First-principles data

## KInSe2 (C2/c)
r2SCANh results
calculated smallest direct gap: 2.64 eV
measured: KInSe2 (C2/c): band gap = 2.71 eV (film, UV/visible spectroscopy)

## Ti₂CS MAX phase
HSE06+D3 results
enthalpy of formation: -1.52 eV/atom

## CsB₃O₅ (P2₁2₁2₁)
revPBE results
enthalpy of formation: -2.30 eV/atom

## α-Cs₃Sb₂Cl₉ (P321)
r2SCAN0 results
volume: 33.8 Å³/atom
measured: volume = 33.68 Å³/atom (diffraction)

## orthorhombic GeS (Pnma), using the r2SCAN-rVV10 relaxed structure
QSGW with the vertex results
calculated smallest direct gap: 1.97 eV
measured: smallest direct gap = 1.6 eV (single crystal, room-temperature absorption)

## rock-salt RbI
BLYP results
calculated bandgap: 3.63 eV
measured: band gap = 6.2 eV (at an uncertain temperature)

## Tl2SnS3 (C2/m)
DFT-PBEsol results
a-axis lattice constant: 22.855 Å
lattice parameter b: 3.834 Å
c-axis lattice parameter: 7.307 Å
lattice angle β: 90.34 °

## rock-salt HfN (Fm-3m)
RPBE results
longitudinal velocity of sound: 5.77 km/s
transverse sound velocity: 3.29 km/s
Debye temp.: 471 K
measured: Debye temperature = 421 K (B1, calorimetric, computed per mole of metal atoms, not per mole of all atoms, low-temperature specific heat)